Measurements on unstrained La2Si2O7 (P-1) find a volume of 13.17 Å³/atom (diffraction). DFT-PBEsol gives H-type La₂Si₂O₇ (uniaxial [010] strain of +0.8%) a volume per atom of 13 Å3/atom.
DFT-r2SCAN gives Ga₄N₃P (R3m) a volume per atom of 13 Å3/atom.